{"compound": "SrCoSi", "space_group": "P4/nmm", "method": "r²SCAN+rVV10", "mass density [g/cm^3]": 4.30, "formation energy with respect to competing phases [meV per atom]": -4, "atomization energy per atom [eV/atom]": 4.34, "DOS at the Fermi level [per eV per atom]": 0.47}
{"compound": "SrPtBi", "space_group": "Pnma", "method": "r²SCAN with the coupling to phonons", "electronic specific heat coefficient γ calculated with r2SCAN [mJ/(mol K²)]": 5.26}
{"compound": "LaAlSi", "space_group": "P6₃/mmc", "method": "GGA-PBEsol", "electrical resistivity of a square nanowire 8 nm wide at room temperature [micro-ohm cm]": 62.8}
{"compound": "ordered KGa₀.₅Al₀.₅Te₂", "space_group": "C2", "method": "r²SCAN+rVV10", "mass density [g/cm^3]": 4.01, "formation energy with respect to competing phases [meV per atom]": 41, "atomization energy per atom [eV/atom]": 3.18}
{"compound": "yavapaiite-type BaGe(PO₄)₂", "space_group": "C2/m", "lab value": "volume = 12.95 Å³/atom (293 K, diffraction)", "method": "DFT-LDA", "V/N [Å3/atom]": 12}
{"compound": "LiW₂N₄H₃", "space_group": "Pm", "method": "HSE06 with spin-orbit coupling", "overall single-axis fraction of the VBM spin texture (HSE06) [%]": 55, "valley splitting Δv of the valence band edge at the HSE06 level [meV]": 0.000}
{"compound": "ilmenite-type MgSnO3", "space_group": "R-3", "method": "HSE", "ΔHf [eV/atom]": -2.1}
{"compound": "MgCuAu₂", "space_group": "Fm3̄m", "method": "r²SCAN", "magnetic moment per atom [Bohr magnetons per atom]": 0.0}
{"compound": "Pd₃ZnIn₂", "space_group": "P3̄m1", "system": "wavelength: 633, thickness: 10", "method": "GGA-PBEsol", "CIELAB yellow-blue coordinate b*": 8, "C* (CIE L*C*h)": 24, "solar-weighted absorptance of a planar surface [%]": 28, "light transmittance τv of a layer of thickness 10 nm under daylight illumination [%]": 61, "width of the spectral range with hyperbolic behavior [eV]": 0.00, "reflectance difference between polarizations at 633 nm [points]": 3}
{"compound": "Ba₂GeP", "space_group": "Pnma", "method": "r²SCAN+rVV10", "ΔHf [eV/atom]": -0.9}
{"compound": "AsTeCl", "space_group": "C2/m", "method": "HSE", "computed E_gap [eV]": 0.6}
{"compound": "Pd₂PtH₂", "space_group": "P3̄m1", "method": "r²SCAN", "V/N [Å3/atom]": 10}
{"compound": "Zn₂GaAsTe₂", "space_group": "Imm2", "method": "r²SCAN+rVV10", "mean effective mass m* of the heavier charge carrier [m0]": 0.43}
{"compound": "CaAl4O7", "space_group": "C2/c", "system": "gap: G0W0", "method": "the Bethe-Salpeter equation (on r²SCAN's bands)", "lowest singlet exciton binding energy from the Bethe–Salpeter equation [eV]": 0.696, "energy separation from S1 to the first bright excitonic state [meV]": 0.000, "E(first non-dark singlet) − E(S1) [meV]": 0.000, "total oscillator strength density of the lowest-lying bright exciton [per nm³]": 0.35, "f_osc (first bright exciton, optimal polarization) [per nm³]": 1.0, "energy of the lowest singlet exciton relative to the lowest triplet [meV]": 52.4}
{"compound": "CeIr", "space_group": "Cmcm", "method": "r²SCAN", "mass density [g/cm^3]": 12.64, "formation energy with respect to competing phases [meV per atom]": -73, "atomization energy per atom [eV/atom]": 6.41, "DOS at the Fermi level [per eV per atom]": 1.11}
{"compound": "Ba₂CaSb₂", "space_group": "P3̄m1", "method": "HSE", "computed direct band gap [eV]": 1.00}
{"compound": "YAuO₂", "space_group": "R3̄m", "system": "temperature: 300, grain: 20, mass of: Au, mass: 63.5", "method": "Boltzmann equation in r²SCAN, with Au's mass set to 63.5", "Tr(κph)/3 at room temperature from the phonon Boltzmann equation at the r2SCAN level, with one atomic species assigned a different mass [W/(m K)]": 5.64, "largest principal value of the r2SCAN BTE lattice thermal conductivity tensor at room temperature with the mass of one element artificially altered [W/(m K)]": 6.08, "lowest directional κL at room temperature (r2SCAN, phonon BTE, mass of one element altered) [W/(m K)]": 4.76, "κL,max/κL,min at room temperature (r²SCAN, BTE, mass of one element modified)": 1.28, "r2SCAN BTE isotope-pure κph at room temperature, averaged over directions, with one element assigned a different mass [W/(m K)]": 5.64, "mean fractional linewidth ⟨Γ/ω⟩ at room temperature from the phonon BTE (r2SCAN, one element assigned a different mass) [%]": 5.5}
{"compound": "thallium lead trichloride", "space_group": "R3c", "method": "DD-r²SCANH with spin-orbit coupling", "Eg^dir − Eg (DD-r2SCANH) [eV]": 0.03}
{"compound": "AlTeBr₃Cl₄", "space_group": "P2₁3", "method": "HSE06+D3", "computed E_gap [eV]": 4.0}
{"compound": "CsPdPtSe₃", "space_group": "C2/m", "system": "gap: own, wavelength: 589, thickness: 500", "method": "r²SCAN+rVV10", "birefringence value (Δn) at λ = 589 nm": 0.321}
{"compound": "Cs3MgH5", "space_group": "I4/mcm", "method": "HSE", "computed E_gap [eV]": 3.5}
{"compound": "SrTaN2", "space_group": "R-3m", "method": "PBEsol, quasi-harmonic to first order", "average linear thermal expansion coefficient at room temperature (PBEsol) [10⁻⁶/K]": 10.0, "mean linear CTE (300–1000 K, PBEsol) [10⁻⁶/K]": 11.3, "PBEsol Grüneisen parameter γ at room temperature": 2.18, "(∂P/∂T)_V at room temperature from PBEsol [MPa/K]": 5.74}
{"compound": "GdNiH3", "space_group": "Cmcm", "method": "r²SCAN", "mass density [g/cm^3]": 7.58, "formation energy with respect to competing phases [meV per atom]": 8, "atomization energy per atom [eV/atom]": 3.67, "DOS at the Fermi level [per eV per atom]": 0.14}
{"compound": "NaW3O9", "space_group": "P-3m1", "method": "r²SCAN", "magnetic moment per atom [Bohr magnetons per atom]": 0.0}